Simulation summary

monoclinic SnSi₃Ge₆ [Cm, #8], under 8 GPa; GFN1-xTB (tight binding) (remark: without LO-TO splitting); ω_max(Γ) 412 1/cm
CsSnFBr2 [P21/m], at 3 GPa; hybrid DFT (HSE06) (remark: without LO-TO splitting); ω_max(Γ) 449 1/cm
tetragonal Cu₂CdI₄ [P-42m, #111]; GFN1-xTB (tight binding) (remark: without LO-TO splitting); ω_max(Γ) 185 1/cm
monoclinic Cu₂Ga₂STe₃ [C2, #5], strained +3.6% in shear between [100] and [010]; hybrid DFT (HSE06) (remark: without LO-TO splitting); ω_max(Γ) 315 1/cm
Mg3BN3 [P4/mmm], at 10 GPa; PET-OMAD-S (machine-learned potential) (remark: without LO-TO splitting); ω_max(Γ) 1794 1/cm
monoclinic Cs₂KRbPt₂C₄ [Cm, #8], under biaxial strain of -3% in the (010) plane, other dimensions fixed; hybrid DFT (HSE06) (remark: without LO-TO splitting); ω_max(Γ) 1993 1/cm
cubic TiNbVW [F-43m, #216], under 6 GPa; MACE-MPA-0 (machine-learned potential) (remark: without LO-TO splitting); ω_max(Γ) 263 1/cm
rhombohedral Pb₄CdSe₂Te₃ [R3m, #160]; DFT-PBEsol (remark: without LO-TO splitting); ω_max(Γ) 140 1/cm
tetragonal SrHfAu₂ [P4/mmm, #123]; HISS (remark: without LO-TO splitting); ω_max(Γ) 134 1/cm
tetragonal ZrRu₂Zn [P4/mmm, #123]; DFT-PBEsol (remark: without LO-TO splitting); ω_max(Γ) 239 1/cm
orthorhombic Lu₄P₃Sb [Cmmm, #65]; DFT (r2SCAN) (remark: without LO-TO splitting); ω_max(Γ) 309 1/cm
rhombohedral Mg₃Hg₂Se₅ [R3m, #160]; PET-OMAD-S (machine-learned potential) (remark: without LO-TO splitting); ω_max(Γ) 298 1/cm
Mg3HgSe4 [P-43m]; DFT-PBEsol (remark: doubtful: two programs disagree under PBEsol; without LO-TO splitting); ω_max(Γ) 294 1/cm
Mg6Ga2N [Fm-3m]; DFT-PBEsol (remark: without LO-TO splitting); ω_max(Γ) 486 1/cm
pilsenite (Bi4Te3) [R-3m]; PET-OMAD-S (machine-learned potential) (remark: without LO-TO splitting); ω_max(Γ) 130 1/cm [experiment: Bi4Te3 (R-3m): highest zone-centre phonon 132.2 cm⁻¹ (film, 50 nm, Raman)]
trigonal Pb₆S₃Se₂Te [P3m1, #156]; DFT (r2SCAN) (remark: without LO-TO splitting); ω_max(Γ) 226 1/cm